First-principles data

compound; space group; case; theory; remark; result; experiment
9R-BaGeO3; R-3m; -; r2SCAN; -; "shear modulus 75 GPa; Young modulus 189 GPa"; -
α-aluminum(III) oxide; No. 167; -; r2SCAN, Reuss's bound at 300 K; -; bulk modulus (Reuss bound) at 300 K calculated with r²SCAN 246.8 GPa; bulk modulus 255 GPa
BiSbTeSe2; No. 160; -; AMSET (on r2SCAN's bands); -; "electron drift mobility in the photodiode 136.4 cm2/V·s; hole mobility in the photodiode 61.8 cm2/V·s"; -
AgMg2InS4 (010); No. 8; -; r2SCAN; -; ionization energy 5.83 eV; -
rock-salt scandium monoarsenide; No. 225; -; r2SCAN; -; magnetization M 0.00 Bohr magnetons per atom; -
barium copper tin selenide; No. 40; -; phonons at Γ and the response to a field (r2SCAN+rVV10); -; "AMSET input static dielectric constant ε_0 12.3; effective POP energy 20 meV"; -
Ag2ZnIn2S5; C2221; temperature: 300, mass of: Ag, mass: 27.0; Boltzmann equation in r2SCAN, with Ag's mass set to 27; -; "Tr(κ_ph)/3 at T = 300 K from the phonon Boltzmann equation at the r2SCAN level, with one atomic species assigned a different mass 2.14 W/mK; lattice thermal conductivity along the most conductive direction at 300 K (BTE, r2SCAN, atomic mass of one element changed) 2.26 W/mK; κ_lat along the lowest-conductivity axis (T = 300 K, BTE, r²SCAN, mass of one atomic species changed) 2.01 W/mK; κ_lat anisotropy ratio (max/min) at 300 K from the r2SCAN phonon BTE with mass substitution on a single element 1.12; mean phonon thermal conductivity of the isotopically pure crystal at 300 K from the Boltzmann transport equation in r2SCAN, with the mass of one element altered 2.14 W/mK; average frequency-normalised phonon broadening at 300 K from Boltzmann transport in r2SCAN with a modified mass for one element 5.30 %"; -
Bi4InTe7; No. 164; -; r2SCAN+rVV10, for the best-conducting or the mean polarisation; -; photon energy at which the interband ε_2 reaches 1 for the best-conducting or the mean polarization 0.65 eV; -
YbMg2Bi2; No. 164; -; Boltzmann equation in r2SCAN; -; "fraction of the phonon thermal conductivity carried by interband tunneling at 300 K (r2SCAN BTE) 1.38 %; mean relative phonon linewidth at 300 K (r2SCAN) 1.0 %"; -
VCr8; No. 139; -; r2SCAN+DMFT at 600 K with a fixed double counting, paramagnetic, with an assumed rate for phonons; with mostly assumed scattering; "ρ_DMFT(600 K) 23 μΩ cm; Seebeck coefficient S at T = 600 K from dynamical mean-field theory 7.2 μV K⁻¹"; -
InGa2Sb3; No. 9; -; strained cells' stresses (r2SCAN+rVV10); -; longitudinal elastic modulus (AMSET input) 92 GPa; -
Cd4OF6; No. 137; -; r2SCAN; -; "density 6.31 g/cm^3; energy relative to competing phases -4 meV atom⁻¹; cohesive energy E_c 3.40 eV atom⁻¹"; -